Simulation summary

We ran DFT (r2SCAN) on trigonal MgSi5 (magnesium silicide) (P31m) and found that its heat of formation is 0.02 eV per atom.

When tetragonal Cu2Au4O3 (copper gold oxide) (P4_2/nnm) is calculated with DFT (r2SCAN), the crystallographic density D_x is 11.20 g/cc, the formation energy ΔE_cp relative to the most competing phases is 250 meV atom⁻¹ and the cohesive energy is 3.47 eV per atom.

We ran r2SCAN+U on FeCrO3 (R3c) and found that its heat of formation is -2.03 eV per atom.

We ran DFT (r2SCAN) on orthorhombic MgNiAl5 intermetallic (Pmma) and found that its volume per atom is 16.2 Å³ per atom.

We ran r2SCAN+U+rVV10 on Ni2Mo3O8 (P63mc) (remark: the magnetic order is undecided) and found that its magnetization M is 0.31 μB/atom.

We ran r2SCAN+rVV10 on triclinic Co2B2O3Se3 (P1) (remark: the magnetic order is undecided) and found that its largest local moment is 0.45 μ_B, its μ_0M_s is 0.02 T, its absolute value of the spin polarization at E_F is 8 % and its energy by which FM order is favored over the best competing order is -3 meV per magnetic atom.

We ran r2SCAN+U on 2H-CuFeO2 and found that its heat of formation is -1.26 eV per atom. In the lab, CuFeO2 (R-3m) shows a formation enthalpy of -512.9 kJ/mol (298 K, Kubaschewski's thermochemical tables).

When triclinic Cu3NiO6 (copper nickel oxide) (P1) is calculated with r2SCAN+U (remark: the magnetic order is undecided), the magnetization M is 0.10 μB/atom.

When monoclinic Mo2O3 (molybdenum oxide) (P2_1/m) is calculated with DFT (r2SCAN), the crystallographic density D_x is 7.39 g/cc, the formation energy ΔE_cp relative to the most competing phases is 162 meV atom⁻¹, the cohesive energy is 5.69 eV per atom and the DOS at the Fermi level is 0.12 per eV per atom.

When ScIr6SnB (F-43m) is calculated with DFT (r2SCAN), the heat of formation is -0.48 eV per atom.

When triclinic BiCu2InTe4 (bismuth copper indium telluride) (P1) is calculated with r2SCAN+rVV10, the heat of formation is -0.24 eV per atom.

We ran hybrid DFT (HSE06) on chalcopyrite LiInSe2 (I-42d) and found that its theoretical min. direct gap is 2.61 eV. Measurements on LiInSe2 (Pna21) find a band gap of 2.85 eV.

We ran optB86b-vdW on α-GeSe and found that its layer exfoliation energy is 33.3 meV/Å^2.

We ran DFT (PBEsol) on cubic Nb3MnZn2C (niobium manganese zinc carbide) (Fd-3m) and found that its compression modulus is 189 GPa.

When monoclinic ZrWMoO7 (zirconium tungsten molybdenum oxide) (P2_1) is calculated with r2SCAN+rVV10, the volume per atom is 11.7 Å³ per atom.

When tetragonal TiPt5Te2 (titanium platinum telluride) (I4/mmm) is calculated with r2SCAN+rVV10, the volume per atom is 18.9 Å³ per atom.

When In3Al5As8 (Pm) is calculated with a photovoltaic cell's simulation (drift-diffusion, with HSE06's gap and AMSET on r2SCAN's bands), the PV cell efficiency (lamp illumination) is 28.0 %, the fill factor under lamp illumination is 77 %, the I_sc per watt of incident lamp light is 455 mA/W and the PV cell open circuit voltage under lamp irradiation is 0.80 V.

We ran DFT (r2SCAN) on monoclinic In2B (indium boride) (P2_1/m) and found that its crystallographic density D_x is 6.53 g/cc, its cohesive energy is 3.61 eV per atom and its DOS at the Fermi level is 0.31 per eV per atom.

We ran DFT (r2SCAN) on monoclinic Cs3Sb3O8 (C2) (without spin polarization) and found that its volume per atom is 21.2 Å³ per atom.

When orthorhombic AlPO4 (Fddd) is calculated with DFT (r2SCAN), the crystallographic density D_x is 1.62 g/cc, the formation energy ΔE_cp relative to the most competing phases is 22 meV atom⁻¹ and the cohesive energy is 5.90 eV per atom. In experiments on AlPO4 (berlinite, P3121), the density is 2.62 g/cm³ (calculated from X-ray cell).

When orthorhombic Bi3GaSe6 (bismuth gallium selenide) (Pnma) is calculated with DFT (r2SCAN), the crystallographic density D_x is 6.67 g/cc, the formation energy ΔE_cp relative to the most competing phases is 10 meV atom⁻¹ and the cohesive energy is 2.97 eV per atom.

When monoclinic CoAlCrBSe6 (C2/m) is calculated with r2SCAN+rVV10, the magnetization M is 0.00 μB/atom.

We ran r2SCAN+rVV10 on SrTe (Cmcm) and found that its magnetization M is 0.00 μB/atom.

We ran a learned potential, on a structure that the potential relaxed and DFT didn't on tetragonal NaFe2Pd2 intermetallic (I4/mmm) and found that its volume of the MLFF-optimized structure without DFT optimization is 16.79 Å³ per atom, its formation energy from a machine-learning potential on its own relaxed structure without DFT relaxation is 0.230 eV per atom and its ΔE_MLIP vs. competing phases (MLIP-relaxed, not DFT-relaxed) is 335 meV atom⁻¹.

We ran DFT (r2SCAN) on hexagonal K2MoCrAs2 (potassium molybdenum chromium arsenide) (P-6) (remark: the magnetic order is undecided) and found that its magnetization M is 0.11 μB/atom.

We ran r2SCAN+U on orthorhombic MnFe4In5O15 (manganese iron indium oxide) (Cmcm) and found that its theoretical electronic band gap is 1.73 eV.

We ran r2SCAN+U on orthorhombic FeOF (Pnma) and found that its compression modulus is 104 GPa.

When tetragonal NiGaSbS4 (P4_122) is calculated with r2SCAN+rVV10, the theoretical min. direct gap is 0.16 eV.

When tetragonal LaAlO3 (lanthanum aluminum oxide) (I4/mcm) is calculated with DFT (r2SCAN), the volume per atom is 10.9 Å³ per atom. Measurements on LaAlO3 (Pm-3m) find a volume of 11.11 Å³/atom (diffraction).

We ran DFT (r2SCAN) on cubic TaMoFe4 intermetallic (F-43m) and found that its magnetization M is 1.62 μB/atom.

We ran DFT (r2SCAN) on the (110) surface of LiSiB6 (Cmce) and found that its E_surf is 2.48 J m⁻².

We ran DFT (PBEsol) on cubic ZrFeBi intermetallic (F-43m) and found that its compression modulus is 120 GPa.